First-principles data

| crystal | symmetry | system | method | remark | result | observed |
|---|---|---|---|---|---|---|
| orthorhombic Sr3SnZr2O9 | Cmmm, No. 65 | at 12 GPa | PET-OMat-S (machine-learned potential) | - | mean atomic volume 13.4 A^3/atom | - |
| NiSi | Pmmn | +3.6% biaxial strain in the (010) plane, other dimensions held | LDA | - | lowest zone-center optical phonon frequency (negative if imaginary) 158.9 cm-1 | - |
| monoclinic NbWO4 | P21/c, No. 14 | at 4 GPa | GGA-PBE | - | mean atomic volume 10.6 A^3/atom | - |
| trigonal CrWCN | P3m1, No. 156 | - | SevenNet-l3i5 (machine-learned potential) | - | bulk elastic modulus 385 GPa | - |
| trigonal ordered InP0.5Sb0.5 | P3m1, No. 156 | at 3 GPa | LDA | - | cell parameter a 4.246 angstrom; lattice constant c 7.044 angstrom; volumetric mass density 5.772 g/cm3; mean nearest-neighbour distance 2.555 angstrom; minimum first-shell coordination distance d_min of P 2.491 angstrom; maximum first-shell bond length around phosphorus 2.553 angstrom | - |
| GeSi3 | Pmn21 | -1.5% biaxial strain in the (010) plane | GGA-PBEsol | - | mean atomic volume 20.2 A^3/atom | - |
| tetragonal TiTaMo6 | P4/mmm, No. 123 | uniaxial strain ∥ [100]: +1% | GGA-PBE | - | D(E) averaged from about 0.2 eV below to about 0.2 eV above EF 0.585 states/eV per atom; total energy per atom referenced to zero strain 0.968 meV atom⁻¹; uniaxial tensile stress (negative in compression) 2.202 GPa | - |
| orthorhombic Ni2AgCuAl2 | Amm2, No. 38 | - | EAM (force field) | doubtful: it relaxed to a cell whose proportions differ from the given one's by over 8% | mean atomic volume 16.6 A^3/atom | - |
| rutile tin dioxide | - | uniaxial strain ∥ [001]: +2% | GGA-PBE | - | calculated Eg (direct) 0.824 eV | unstrained SnO2 (rutile, P42/mnm): band gap 3.8 eV (powder, UV-vis-NIR diffuse reflectance) |
| hexagonal KGeAsCl2 | P-6m2, No. 187 | at 1.5 GPa | revPBE | - | D(E) averaged from about 0.2 eV below to about 0.2 eV above EF 1.184 states/eV per atom | - |
| rhombohedral MoSn2S6 | R-3, No. 148 | - | rev-vdW-DF2 | - | cell parameter a 6.396 angstrom; lattice constant c 16.46 angstrom; volumetric mass density 4.491 g/cm3; mean nearest-neighbour distance 2.466 angstrom | - |
| Cd2SiO4 | Pbam | - | SevenNet-l3i5 (machine-learned potential) | - | E_f -1.63 eV atom⁻¹ | - |
| monoclinic Ag2Ni3Sn2 | C2/m, No. 12 | uniaxial strain ∥ [010]: -1.5% | rSCAN | - | mean atomic volume 16.9 A^3/atom | - |
| Ti2Nb3Mo3 | Pmm2 | +2.4% biaxial strain in the (010) plane, other dimensions held | r²SCAN | - | calculated band gap 0.00 eV | - |
| HfZrVN3 | P3m1 | - | r²SCAN | doubtful | E_f -1.68 eV atom⁻¹ | - |
| rock-salt indium nitride | - | - | LDA | - | mean atomic volume 12.3 A^3/atom | InN (P63mc): volume 15.39 Å³/atom (diffraction) |